Calculated properties

crystal; space group; case; functional; remark; result; expt.
C2MgO6Sr; R-3, no. 148; biaxially strained by +2% in the (0001) plane, cell otherwise fixed; r²SCAN+D3(BJ); -; "E_strained − E_unstrained 7.344 meV per atom; mean in-plane stress σ∥ (positive = tensile) 4.948 GPa"; -
AlCdSbTe; R3m, no. 160; lattice fixed to that of CdAlBiTe; M08-HX; -; computed direct gap Eg,dir 3.718 eV; -
K2NaZnF6; Fm-3m; -; SevenNet-0 (machine-learned potential); -; formation energy from the elements -2.4 eV/atom; -
O2PdRb2; Immm, no. 71; -; GGA-PBEsol; -; average volume per atom 18 Å3/atom; -
AlCTi2; R-3m, no. 166; under biaxial strain of -1.5% in the (11-20) plane; HSE; -; average volume per atom 13 Å3/atom; -
1T-S2V; -; +1.2% [11-20] uniaxial strain; r²SCAN+D3(BJ); -; strain averaged over the two transverse directions -0.283 %; -
Na6Po2Te; Immm, no. 71; -; optB88-vdW; -; computed band-gap energy 1.4 eV; -
BrHORb2; P21/m, no. 11; -1% [001] uniaxial strain; r²SCAN; -; "min. optical phonon freq. at Γ (imag. as negative) 37.64 cm⁻¹; average high-frequency dielectric constant 2.416; long-wavelength refractive index n∞ averaged over polarisation directions 1.554"; -
TaMo2; Cmcm; -; EAM (force field); -; average volume per atom 16 Å3/atom; -
ZrScAg2Ga2; C2/m; -; LDA; doubtful: it includes the strain energy of another functional's geometry; enthalpy of mixing ΔH_mix from the P63/mmc end members ScAgGa and ZrAgGa 2.299 meV per atom; -
Mo2TaW; Cmmm, no. 65; -; EAM (force field); -; average volume per atom 16 Å3/atom; -
Au2MgTi; P63/mmc, no. 194; -; PET-MAD-S 1.6 (machine-learned potential); -; min. optical phonon freq. at Γ (imag. as negative) 33.80 cm⁻¹; -
Co4LuY3; Cm, no. 8; -; r²SCAN+SOC; -; average volume per atom 20 Å3/atom; -
AsCsH2; C2, no. 5; -; r²SCAN; -; formation energy from the elements -0.3 eV/atom; -
AlGa3N4; P-43m, no. 215; -; DD-RSH-CAM; -; computed band-gap energy 4.1 eV; AlGa3N4 (alloy, P63mc): band gap = 3.95 eV (film, 106 nm, 300 K, spectroscopic ellipsometry)
CaPb3S5Sn; Imm2, no. 44; -; r²SCAN+rVV10; doubtful: the cell and its end members may not have kept one structure; enthalpy of mixing ΔH_mix from the Immm end members CaPb4S5 and CaSn4S5 4.164 meV per atom; -